DFT results

| formula | symmetry | system | functional | remark | volume per atom [Å³/atom] | lab value |
|---|---|---|---|---|---|---|
| ordered In0.625Al0.375P0.5Sb0.5 | R3m | - | r²SCAN | - | 28.1 | - |
| NaCl-type RaS | - | - | PET-MAD-S 1.6+D3(BJ) (machine-learned potential) | - | 35.5 | - |
| ordered Cd0.5Hg0.5S0.5Te0.5 | R3m | biaxial ε_∥ = -1.2%, (10-10) plane | HISS | - | 29.4 | - |
| MgTlF3 fluoroperovskite | - | under an applied pressure of 2 GPa | r2SCAN+SOC | - | 13.3 | - |
| Zn3CoN | P4/mmm | +1% [001] uniaxial strain | SevenNet-0 (machine-learned potential) | - | 12.4 | - |
| ordered In0.5Al0.5 | Cmcm | - | PET-OMAD-S (machine-learned potential) | - | 21.1 | - |
| LaCuAs2 | R-3m | - | PBEsol | - | 20.3 | - |
| Sc3CoAl3Ge2 | P-62m | +1% biaxial strain in the (10-10) plane | r2SCAN+rVV10 | - | 16.9 | - |
| chalcopyrite AgAlSe2 | I-42d | at 0.5 GPa | MACE-MPA-0 (machine-learned potential) | - | 25.1 | AgAlSe2 (I-42d) at ambient pressure: volume 23.83 Å³/atom (diffraction) |
| AgPS3 | Immm | - | LDA | doubtful: it relaxed to a cell whose proportions differ from the given one's by over 8% | 21.4 | AgPS3 (C2/m): volume 21.13 Å³/atom (diffraction) |
| Ba2H3Br | P-3m1 | - | PET-OMat-S (machine-learned potential) | - | 22.4 | volume 21.56 Å³/atom (diffraction) |
| Ga2PSb | Cm | - | PBEsol | - | 24.0 | - |